Computed values

HSE06 gives yttrium platinum zirconium oxide (Y$_2$PtZrO$_6$) (#12) a theoretical energy band gap of 2.76 eV.
r2SCAN gives intermetallic SrCe$_5$Ni$_3$ (#123) (remark: the magnetic order is undecided) a maximum on-site magnetic moment of 0.96 μ_B, a magnetization of 0.00 T, a magnitude of the spin polarization at the Fermi level of 0.00 % and a magnetic energy difference ΔE = E$_{other}$ − E$_{FM}$ (lowest-energy other order) of -1 meV per magnetic atom.
PBEsol gives the (110) chalcopyrite ZnSnN$_2$ surface (#122) an ionization potential (IP) of 5.43 eV.
HSE06 predicts that Co1 Ge1 S3 (#136) has a theoretical energy band gap of 2.70 eV.
an optimally tuned hybrid (PBE-based, with a spin-orbit correction) predicts that O3 P1 Rb1 (#1) has a theoretical direct–fundamental bandgap difference (optimally tuned hybrid functional) of 0.00 eV.
r2SCAN gives intermetallic Nb$_3$Al (#86) a mean atomic volume of 17.9 Å3/atom.
r2SCAN+rVV10 predicts that lanthanum tin tantalum oxide (LaSnTaO$_6$) (#149) has a net magnetic moment μ of 0.00 Bohr magnetons per atom.
r2SCAN+rVV10 gives As1 K1 Mn2 Te1 (#107) a net magnetic moment μ of 0.00 Bohr magnetons per atom.
r2SCAN predicts that the (113) surface plane of nickel palladium phosphide (NiPd$_5$P) (#123) has a surface formation energy of 1.49 J/m2.
r2SCAN predicts that SnP2S6 (R3) has a bulk modulus of 17 GPa.
r2SCAN gives lanthanum gallium oxide (LaGa$_3$O$_3$) (#4) a formation energy from the elements of -2.05 eV/atom.
r2SCAN gives VRhGa2 (Fm-3m) (no spin) a formation energy from the elements of -0.23 eV/atom.
r2SCAN gives the (11$\bar{2}$2) intermetallic LaPd$_5$ surface (#191) a work function Φ of 4.15 eV.
r2SCAN gives bismuth ruthenium oxide (BiRuO$_3$) (#9) a G-modulus of 51 GPa and a Young's modulus of 136 GPa.
r2SCAN predicts that the (101) surface of Fe2Pd3CuAl6 (Immm) has a work function Φ of 4.40 eV.
PBEsol predicts that TiV2Si (P42/mmc) has a density of 5.54 g/cm^3, a formation energy ΔE$_{cp}$ relative to the most competing phases of 85 meV/atom and a total density of states (TDOS) at E$_F$ of 1.52 per eV per atom.
r2SCAN gives Ge3 N4 Y2 (#17) a density of 5.59 g/cm^3, a formation energy ΔE$_{cp}$ relative to the most competing phases of 171 meV/atom, a cohesive energy per atom of 5.10 eV/atom and a total density of states (TDOS) at E$_F$ of 0.09 per eV per atom.
r2SCAN+U gives Bi1 Cr1 Ge1 O5 (#55) a maximum on-site magnetic moment of 2.41 μ_B, a magnetization of 0.00 T and a magnetic energy difference ΔE = E$_{other}$ − E$_{FM}$ (lowest-energy other order) of -41 meV per magnetic atom.
r2SCAN+U predicts that potassium cerium chloride (KCeCl$_3$) (#62) has a density of 3.14 g/cm^3 and a formation energy ΔE$_{cp}$ relative to the most competing phases of 101 meV/atom.
r2SCAN+rVV10 gives rock salt InSb (#225) a mean atomic volume of 27.7 Å3/atom. Experimentally, InSb (F-43m) has a volume of 33.85 Å³/atom (diffraction).
r2SCAN+U predicts that Ge2 Mg1 O5 (#2) (NSP calculation) has a mean atomic volume of 10.1 Å3/atom.
a learned potential, on a structure that the potential relaxed and DFT didn't predicts that molybdenum cobalt arsenide (Mo$_2$CoAs$_3$) (#14) has a MLIP-relaxed volume (no DFT relaxation) of 15.26 Å3/atom, a MLIP formation energy (MLIP-relaxed structure, no DFT relaxation) of -0.269 eV/atom and a ML-potential decomposition energy (negative if stable, structure relaxed by the potential and not by DFT) of 62 meV/atom.
r2SCAN gives platinum scandium oxide (PtSc$_2$O$_4$) (#71) (NSP calculation) a formation energy from the elements of -2.75 eV/atom.
r2SCAN predicts that lanthanum oxide (La$_2$O$_3$) (#60) has a theoretical energy band gap of 4.42 eV. In experiments on La2O3 (P-3m1), the band gap is 6.0 eV (approximate).